Calculated properties

compound & space group & method & G-modulus [GPa] & elastic modulus [GPa] & Poisson's coefficient ν & mass density [g/cm³] & bulk modulus of elasticity [GPa] & universal anisotropy factor AU & observed \\
\hline
NbCuZnIn & Pmmm & r²SCAN & 70.3 & 179 & 0.28 & 8.66 & 134 & 0.38 & - \\
TiCoGe & P-62m & r²SCAN & 84.7 & 218 & 0.29 & 7.36 & 167 & 1.1 & - \\
Na2Pb3Br8 & C2/m & r2SCAN+rVV10 & 5.9 & 15.9 & 0.36 & 4.97 & 18.6 & 0.71 & - \\
Heusler ScCu2Ga & Fm-3m & r²SCAN & 45.9 & 122 & 0.33 & 6.97 & 119 & 1.3 & - \\
NbPd6Ga & P4/mmm & r²SCAN & 81.5 & 214 & 0.31 & 11.1 & 193 & 0.33 & - \\
Y7Au2Se2 & Imm2 & r²SCAN & 33.7 & 86.7 & 0.28 & 6.73 & 66.6 & 0.29 & - \\
MnCoSi2 & P21 & r²SCAN & 114 & 289 & 0.27 & 6.35 & 207 & 0.10 & - \\
CaSc2Ga3 & P4/mmm & r²SCAN & 32.9 & 84.4 & 0.28 & 4.62 & 64.7 & 3.4 & - \\
Y2Pd4Al5 & Fmmm & r²SCAN & 60.5 & 154 & 0.27 & 6.11 & 114 & 0.11 & - \\
zircon-type CeSiO4 & - & r²SCAN & 61.7 & 165 & 0.34 & 5.06 & 163 & 2.5 & bulk modulus = 171 GPa (zircon, powder, 300 K, high-pressure synchrotron XRD) \\
Ga3Sn(BO3)4 & R32 & r²SCAN & 79.0 & 208 & 0.32 & 4.88 & 181 & 0.69 & - \\
Hf3Ni2Ru & P4/mmm & r²SCAN & 59.2 & 160 & 0.35 & 12.9 & 175 & 0.31 & - \\
Sc3Ru3BP2 & P-62m & r²SCAN & 117 & 290 & 0.24 & 6.69 & 184 & 0.10 & - \\
AgCo2S4 & Fd-3m & r²SCAN & 30.1 & 82.8 & 0.38 & 5.14 & 111 & 0.01 & - \\
SrHf4(AsO4)6 & R-3 & r²SCAN & 39.2 & 93.5 & 0.19 & 4.92 & 46.9 & 0.94 & - \\
PdTe5 & P2/m & r2SCAN+rVV10 & 20.6 & 53.1 & 0.29 & 7.19 & 38.3 & 1.6 & - \\
WS8Cl6 & P-1 & r2SCAN+rVV10 & 7.7 & 19.0 & 0.23 & 2.88 & 11.6 & 0.31 & - \\
TmRe2 & P63/mmc & r²SCAN & 63.7 & 174 & 0.37 & 16.6 & 224 & 0.33 & - \\
Hf2ZrNi2Rh2As4 & Pm & r²SCAN & 62.6 & 165 & 0.32 & 9.74 & 153 & 0.21 & - \\
CaPd4ZnSb2 & R-3m & r²SCAN & 20.4 & 56.2 & 0.38 & 8.39 & 64.9 & 1.0 & - \\
Y6GaSe5 & C2/m & r²SCAN & 46.5 & 116 & 0.24 & 5.65 & 75.4 & 0.98 & - \\
La3ZrZn4 & P4/mmm & r²SCAN & 21.7 & 57.8 & 0.33 & 6.63 & 56.2 & 2.8 & - \\
ScInTeO6 & P312 & r²SCAN & 80.9 & 209 & 0.29 & 5.86 & 159 & 0.18 & - \\
Cd4SiS6 & Cc & r²SCAN & 19.2 & 50.0 & 0.30 & 4.32 & 41.9 & 0.05 & density = 4.41 g/cm³ (monoclinic, direct density measurement) \\
Ti2PdPt3 & Cmmm & r²SCAN & 94.4 & 248 & 0.32 & 14.4 & 224 & 0.32 & - \\
Sc6Ru5Pt & Cmmm & r²SCAN & 65.5 & 172 & 0.31 & 8.18 & 154 & 0.32 & - \\
K3VO3S & P21/m & r²SCAN & 15.3 & 38.1 & 0.24 & 2.49 & 22.0 & 0.83 & - \\
Mn7ZnN2 & P4/mmm & r²SCAN & 94.3 & 229 & 0.22 & 6.54 & 135 & 0.10 & - \\
HfZrSn & P4/nmm & r²SCAN & 37.9 & 102 & 0.34 & 9.46 & 108 & 2.5 & - \\
Ti4Ru5Si & P4/mmm & r²SCAN & 124 & 317 & 0.28 & 8.61 & 241 & 0.35 & - \\
Au3In2Sn2 & C2/m & r²SCAN & 11.1 & 31.3 & 0.41 & 10.6 & 51.7 & 6.6 & - \\
Ca3In2Si3O12 & Ia-3d & r²SCAN & 71.0 & 183 & 0.29 & 4.44 & 143 & 0.11 & - \\